Simulation summary

monoclinic Tl2Ag2HfSe4 [C2/m]; r²SCAN+rVV10; volume: 24.7 Å³/atom
trigonal SrTaSbO6 [P312]; DFT (r2SCAN); volume: 14.5 Å³/atom
KMoF4 [P21]; hybrid DFT (HSE06); calculated band gap: 4.35 eV
CoPa2O6 [I4/mmm]; r²SCAN+U; density: 9.28 g/cm³
monoclinic TlHgSeS [C2]; r²SCAN+rVV10; magnetic moment: 0.00 μB/atom
HfIrPtSn [P63/mmc]; DFT (r2SCAN); magnetic moment: 0.00 μB/atom
trigonal ordered Cs1.5Na0.5Cl [P-3m1]; r²SCAN+rVV10; density: 2.63 g/cm³; energy above competing phases: 77 meV/atom; cohesive energy: 2.50 eV/atom; states at Fermi level: 0.31 per eV per atom
RbFe2S3 [Cmcm]; DFT (r2SCAN); volume: 24.2 Å³/atom [experiment: volume = 23.52 Å³/atom (diffraction)]
rhombohedral Zr2SBr2 [R-3m]; DFT-PBE; magnetic moment: 0.00 μB/atom
monoclinic LiAgSe [C2/m]; DFT (r2SCAN); volume: 19.7 Å³/atom
PbFeO2F [Imma]; DFT (r2SCAN); magnetic moment: 0.00 μB/atom
orthorhombic lithium thiogallate, wavelength: 2090; at 2090 nm, r²SCAN carried to HSE06's gap by Miller's rule; largest phase-matched effective d at 2090 nm: 3.83 pm/V; phase-matched d²/n³ at 2090 nm: 1.62 pm²/V²; powder's d at 2090 nm: 3.94 pm/V; largest d for like polarisations at 2090 nm: 7.72 pm/V
MnTe [F-43m]; r²SCAN+rVV10; calculated least direct gap: 1.95 eV [experiment: MnTe (zincblende, F-43m): band gap = 3.2 eV (film)]
BaSrPI [R-3m]; DD-RSH-CAM with spin-orbit coupling; calculated band gap: 2.57 eV
tetragonal Sr5Ge3 [I4/mcm]; DFT (r2SCAN); calculated band gap: 0.00 eV
orthorhombic Sr3NbN3 [Cmcm]; DFT (r2SCAN); formation energy: -1.06 eV/atom